Calculated properties

Formula, Symmetry, System, observed, Functional, Remark, Result
B6P, R-3m, -, density = 2.6 g/cm³ (rhombohedral), DFT-r2SCAN, -, density ρ 2.61 g/cm3; formation energy with respect to competing phases -187 meV/atom; energy of cohesion 6.12 eV per atom
AlAsO4·H2O, P-1, -, -, DFT-r2SCAN, -, density ρ 3.70 g/cm3; formation energy with respect to competing phases 5 meV/atom; energy of cohesion 4.60 eV per atom
Ba2WO5, P1, -, -, an optimally tuned hybrid (PBE-based), -, tuned percentage of short-range HF exchange 24.2 %; quadratic spread of the Wannier function used to tune the functional 2.68 Å²
Li2CaI4, P4122, -, -, r²SCAN+rVV10, -, density ρ 3.87 g/cm3; formation energy with respect to competing phases 10 meV/atom; energy of cohesion 3.16 eV per atom
Sr2Fe4GeP3, Amm2, -, -, DFT-r2SCAN, -, atomic volume 18 Å^3/atom
BaAg2SiS4, I-42m, -, band gap = 2.2 eV (tetragonal), DFT-HSE06, -, theoretical band gap 2.0 eV
AuPO4, C2/c, -, -, DFT-r2SCAN, -, ΔHf -1.4 eV per atom
CaLaAlO4, I4mm, -, -, DFT-r2SCAN, -, atomic volume 12 Å^3/atom
Hf3Se, Cmcm, (112) surface, -, DFT-r2SCAN, -, specific surface energy 1.6 J/m2
NaCl-type SiTe, -, (100) surface plane, -, r²SCAN+rVV10, -, specific surface energy 0.4 J/m2
LiMo2O4, Imma, -, -, r²SCAN+U+rVV10, -, modulus of rigidity (G) 43 GPa; Young's modulus E 112 GPa
CsPO2F2, Pnma, -, -, DFT-r2SCAN, -, total magnetic moment per atom 0.0 μ_B/atom
CsCl-type CaHg, -, -, -, revTPSS, -, atomic volume 26 Å^3/atom
LiC3H2N7·H2O, P-1, -, -, r²SCAN+rVV10, -, density ρ 1.74 g/cm3; formation energy with respect to competing phases 234 meV/atom; energy of cohesion 4.62 eV per atom
MgGa, I41/a, (310) surface, -, DFT-r2SCAN, -, WF 3.8 eV
Fe13Ir3, Pm-3m, -, -, DFT-r2SCAN, -, largest local moment 2.99 μB; saturation magnetisation μ_0M_s 2.28 T; absolute spin polarisation at the Fermi level 28 %; energetic preference for ferromagnetism over the lowest-lying alternative ordering 147 meV per magnetic atom
AgCdInS3, Cc, -, -, r²SCAN+rVV10, -, ΔHf -0.6 eV per atom
PdSeI, P42/mmc, -, -, optB86b-vdW, -, total magnetic moment per atom 0.0 μ_B/atom
LuPdGe, P-62m, -, -, DFT-r2SCAN, -, total magnetic moment per atom 0.0 μ_B/atom
Ba3Ga3NbSi2O14, P321, -, -, DFT-r2SCAN, -, incompressibility 99 GPa
TiAl2, Cmmm, -, -, anisotropic Eliashberg theory in r²SCAN, -, anisotropic Eliashberg Tc (r2SCAN) 0.0 K
Pb3GeTe4, Pm-3m, (210) surface plane, -, r²SCAN+rVV10, perhaps lowered by a distortion, specific surface energy 0.3 J/m2
Mg14ZnGa, P-6m2, -, -, DFT-r2SCAN, -, ΔHf 0.0 eV per atom
TlAl(CO3)2, R-3, -, -, DFT-r2SCAN, -, atomic volume 12 Å^3/atom
YMoC2, Pnma, -, -, DFT-r2SCAN, -, incompressibility 205 GPa
Rb2GeTeO6, Imma, -, -, DFT-HSE06, -, theoretical direct gap Eg^dir 1.79 eV; theoretical band gap with SOC 1.71 eV
quaternary Heusler MnFeCoGa, F-43m, -, -, DFT-r2SCAN, -, ΔHf -0.1 eV per atom
Fe3Al2Si4, Cmcm, "(113) surface plane, spin polarization neglected", -, DFT-r2SCAN, -, WF 4.6 eV
Co3In2Ge2, Immm, (011) surface, -, DFT-r2SCAN, -, specific surface energy 0.9 J/m2
lithiated spinel LiMnO2, -, -, -, PBEsol+DMFT at 600 K, -, "proportion of states on the magnetic ions at the poorer edge of the DMFT band gap, defined as 0 if the gap is absent or set by a broad band 63 %"
mullite-type Bi2Ga4O9, -, -, band gap = 2.75 eV (powder), DFT-HSE06, -, theoretical band gap 4.2 eV
Na2PtTe2, Cmc21, -, -, the RPA on a reaction (on r²SCAN's orbitals), -, exothermicity of O2 uptake (RPA) 4.64 eV per molecule